First-principles data

Formula & Symmetry & System & Functional & Remark & Result & expt. \\
\hline
Y₆C₃Se₂S & C2/m, #12 & at 3 GPa & vdW-DF3-opt1 & - & volume 19 Å³/atom & - \\
Zn₃CdSSe₂Te & Pm, #6 & - & DFT-r2SCAN & - & formation energy -0.7 eV/atom & - \\
TiNbW₂N₄ & Amm2, #38 & - & DFT-PBEsol & - & density of states within about 0.2 eV of the Fermi level 0.279 states/eV per atom; shear modulus (Hill average) 240.4 GPa; Young's modulus (Hill average) 590.7 GPa; Poisson's ratio (Hill average) 0.228; longitudinal speed of sound in a polycrystal 7.633 km/s; transverse speed of sound in a polycrystal 4.529 km/s & - \\
Zr₂Ti₃VO₂ & Imm2, #44 & -1.2% uniaxial strain along [010] & PBEsol+DMFT & - & largest lasting moment of a d shell in the paramagnet 0.354 μB; largest instantaneous moment of a d shell 1.949 μB; mass enhancement of the quasiparticles 1.230 & - \\
Hf₂NbCN & R3m, #160 & - & SCAN+rVV10 & doubtful: it includes the strain energy of another functional's geometry & formation energy -1.2 eV/atom & - \\
TaRh & Pnma, #62 & - & OFR2 & - & density of states within about 0.2 eV of the Fermi level 0.514 states/eV per atom & - \\
AuAl₄Si & P4/mmm, #123 & - & r2SCAN+rVV10 & - & density of states within about 0.2 eV of the Fermi level 0.229 states/eV per atom & - \\
LaRu₂P₂ & Fmmm, #69 & - & DFT-r2SCAN & - & lattice constant a 5.690 Å; lattice constant b 5.692 Å; lattice constant c 11.00 Å; density 7.514 g/cm³; mean distance to the nearest neighbour 2.506 Å; mean distance from La to its 16 nearest neighbours 3.336 Å & - \\
Nb5Ag & Cmmm & +3% uniaxial strain along [100] & DFT-PBEsol & - & calculated band gap 0.0 eV & - \\
Mg₅HgO₆ & P2/m, #10 & - & mBJ & - & calculated smallest direct gap 2.936 eV & - \\
NaLaOsH6 & F-43m & - & DFT-PBEsol & - & formation energy -0.5 eV/atom & - \\
InGa₂P₃ & I4̄m2, #119 & -3% biaxial strain in the (001) plane & HSEsol & - & calculated smallest direct gap 2.129 eV & - \\
W₂Ta₂C₃ & C2/m, #12 & - & DFT-r2SCAN & - & mean distance from the W site to its 4 nearest neighbours 2.150 Å & - \\
VAg & P4/nmm, #129 & on the lattice of TiAg & DFT (LDA) & doubtful: the cell isn't fully relaxed & magnetic moment 0.4 μB/atom & - \\
zinc-blende InP & F-43m & +0.8% uniaxial strain along [110] & DFT-PBEsol & - & energy relative to the unstrained cell 0.438 meV/atom; uniaxial stress, positive in tension 0.690 GPa & - \\
B₄P₂AsSb & Amm2, #38 & - & DFT-HSE06 & - & calculated band gap 1.3 eV & - \\
Sr2NaLaIr & P4/mmm & on the lattice of Sr2CaLaIr & DFT-HSE06 & - & density of states within about 0.2 eV of the Fermi level 0.506 states/eV per atom & - \\
Ba₂MgP₂ & Cmc2₁, #36 & - & r2SCAN+D4 & - & mean electronic relative permittivity 7.535; long-wavelength refractive index (mean over directions) 2.745 & - \\
KTO & Pm3̄m, #221 & - & DFT-r2SCAN & - & calculated band gap 2.6 eV & band gap 3.6 eV (powder, diffuse reflectance absorption spectroscopy) \\
EuAg₂Si₂ & I4/mmm, #139 & - & DFT-r2SCAN & - & density of states within about 0.2 eV of the Fermi level 0.931 states/eV per atom; spin polarisation near the Fermi level 71.24 %; largest spin moment on one atom 6.781 μB & - \\
Y₂ZrN₃ & P3̄m1, #164 & - & DFT-HSE06 & - & bulk modulus 204 GPa & - \\
zincblende aluminum nitride & - & -3% uniaxial strain along [110] & HSEsol & - & calculated smallest direct gap 5.613 eV; energy relative to the unstrained cell 10.44 meV/atom; uniaxial stress, positive in tension -11.09 GPa & AlN (F-43m): smallest direct gap 5.93 eV (film, spectroscopic ellipsometry) \\
Ca₂CdO₃ & Immm, #71 & - & HISS & - & calculated band gap 2.8 eV & - \\
MgZn2S3 & I-4m2 & at 3 GPa & PET-OMat-S (machine-learned potential) & - & mean lattice thermal conductivity at 300 K 15.94 W/(m K); lattice thermal conductivity across the c axis at 300 K 17.72 W/(m K); mean lattice thermal conductivity at 300 K with a single isotope of each element 16.59 W/(m K) & - \\